{"formula": "rhombohedral InGa₃O₆", "sg": "#146", "case": "-2.25% [0001] uniaxial strain", "experiment": "In0.5Ga1.5O3 (alloy, monoclinic beta-Ga2O3 type (dominant), C2/m): band gap 4.55 eV (film)", "xc": "HSE06@PBE", "calculated min. direct gap [eV]": 3.995}
{"formula": "tetragonal CuAlO₂", "sg": "#123", "xc": "vdW-DF-cx", "ΔE_f [eV per atom]": -1.43}
{"formula": "trigonal SnWS₃Se", "sg": "#156", "xc": "LDA", "average DOS within approximately ±0.2 eV of the Fermi level [states/eV per atom]": 0.224}
{"formula": "rhombohedral InAl₂B₂N₅", "sg": "#160", "xc": "PBEsol", "frequency of the lowest Γ-point optical mode (negative values denote imaginary frequencies) [cm⁻¹]": 72.60}
{"formula": "BN", "sg": "Fm-3m", "experiment": "BN (cubic (c-BN), F-43m): shear modulus 405 GPa; BN (cubic, F-43m): Poisson's ratio 0.121 (298 K, isotropic aggregate average from single-crystal elastic constants); BN (hexagonal, P63/mmc): Young's modulus 35 GPa (ceramic, hot-pressed, perpendicular direction)", "xc": "PET-OMAD-S (machine-learned potential)", "isotropic shear modulus μ (Hill approximation) [GPa]": 363.1, "Young's modulus (Voigt–Reuss–Hill average) [GPa]": 821.8, "stiffness matrix element C11 [GPa]": 582.3, "stiffness matrix element C12 [GPa]": 266.9, "stiffness matrix element C44 [GPa]": 627.8, "Poisson's ratio (Voigt–Reuss–Hill average)": 0.132}
{"formula": "cubic CoFeNi₆", "sg": "#225", "xc": "PBEsol", "ρ [g/cm³]": 9.236, "average nearest-neighbor distance [Å]": 2.457, "unit-cell parameter a [Å]": 6.951, "average of the 12 shortest interatomic distances from the Co site [Å]": 2.457}
{"formula": "MoReTe₄", "case": "sheet", "xc": "PBE", "WF [eV]": 4.43}
{"formula": "H2MnO2", "case": "sheet, +1% biaxial strain in its plane", "xc": "HSE06", "calculated E_gap [eV]": 1.90}
{"formula": "orthorhombic RuCo₂PdSi₈", "sg": "#47", "xc": "PBE", "average volume per atom [Å³/atom]": 14.2}
{"formula": "cubic RhO₂", "sg": "#225", "xc": "PBE", "average volume per atom [Å³/atom]": 9.9}
{"formula": "hexagonal B₂NAs", "sg": "#187", "xc": "rev-vdW-DF2", "remark": "without LO-TO splitting", "highest optical phonon frequency at Γ [cm⁻¹]": 1189}
{"formula": "orthorhombic Hf₃GeO₈", "sg": "#65", "case": "under 3 GPa", "xc": "PET-OMat-S (machine-learned potential)", "average volume per atom [Å³/atom]": 10.4}